Calculations on Sn3AsP2 (No. 139) with DFT-r2SCAN yield a g(EF) of 0.31 per eV per atom.
Calculations on Na2PbP2O7 (No. 2) with r2SCAN shifted to the HSE06 gap + spin-orbit coupling yield a long-wavelength index of refraction of 1.67, a high-frequency dielectric constant of 2.79, an optical constant n at 589 nm of 1.70, an optical anisotropy Δn in the long-wavelength limit of 0.021, an optical birefringence at 589 nm of 0.025 and an Abbe coefficient of 34.
With r2SCAN shifted to the HSE06 gap, we obtain for NbCoGe (No. 216) an α_direct at λ = 589 nm of 6.5 per μm and a η_max of an ideal 0.5 μm thick solar cell (direct transitions only) of 17.7 %.
With r2SCAN+rVV10, we obtain for Sn2TaNbTe4 (No. 187) a lightness (L*) of 71, a redness (a*) of 3, a color parameter b* of 0.00 and a chroma C* of 3.
With DFT-r2SCAN, we obtain for LaPtGa2 (No. 63) a g(EF) of 0.68 per eV per atom.
With r2SCAN+rVV10, we obtain for K2HgHCl5 (No. 36) an average partial charge on potassium by Bader partitioning of 0.86 e, an average partial charge on mercury by Bader partitioning of 0.93 e, an average partial charge on hydrogen by Bader partitioning of 0.40 e and an average partial charge on chlorine by Bader partitioning of -0.61 e.
Calculations on MnCuSb (F-43m) with DFT-r2SCAN yield a compression modulus of 84 GPa. In the lab, it shows a bulk modulus of 58.2 GPa (powder, synchrotron XRD in a diamond anvil cell).
Calculations on UAt4 (No. 12) with r2SCAN+rVV10 yield a mean atoms-in-molecules (AIM) basin volume for U of 23.1 Å3 and a mean atoms-in-molecules (AIM) basin volume for At of 51.7 Å3.
Calculations on LaRu2Ga2B (No. 123) with DFT-r2SCAN yield an atomic volume of 17 A^3/atom.
Calculations on AgVICl6 (No. 1) with r2SCAN+rVV10 yield a site-resolved magnetic moment (V) of 0.91 Bohr magnetons.
Calculations on LaMn2Al9 (P6/mmm) with DFT-r2SCAN yield an Al 3p orbital occupancy per atom of 2.1 and an occupied Al 3p band center relative to the Fermi level of -3.40 eV.
With DFT-r2SCAN, we obtain for CoPt2 (No. 164) an unscreened plasma energy of the conduction electrons of 6.68 eV, a lowest unscreened intraband plasma energy over electric-field directions of 2.58 eV, a negative of the ratio of the real to the imaginary part of the permittivity at 633 nm of 0.48, a solar absorptance of an opaque sample of 27 %, a visible light transmittance of a 10 nm film of 17 % and a width of the hyperbolic region of 0.00 eV.
Calculations on SrCaZnBi2 (No. 36) with r2SCAN+rVV10 yield an effective mass of electrons along the crystallographic a axis of 0.12 m_0, an electron effective mass along the c axis of 0.61 m_0 and an effective electron mass in the b direction of 0.93 m_0.
With DFT-r2SCAN, we obtain for IrPd5 (No. 65) a plasma energy of 5.24 eV, a √⟨v_F²⟩ of 3.19 ×10⁵ m/s, an interconnect figure of merit ρλ of 6.95 ×10⁻¹⁶ Ω m², a smallest principal plasma frequency of 4.74 eV, a ħω_p (max) of 5.60 eV and a ρλ product along the best axis of 5.96 ×10⁻¹⁶ Ω m².
With r2SCAN+rVV10 shifted to the HSE06 gap, we obtain for CaPb4S5 (No. 71) a na(589 nm) of 3.87, an index of refraction for b-polarized light (589 nm) of 4.19 and a refractive index at 589 nm for light polarized along c of 3.87.
With DFT-r2SCAN, we obtain for MgAuAl (Pnma) a shear modulus of elasticity of 32.2 GPa, a Young's modulus of 86.7 GPa, a Poisson's ratio (μ) of 0.35, a crystallographic density Dx of 7.64 g/cc, a hydrostatic bulk modulus of 92.7 GPa and a universal anisotropic index of 0.89.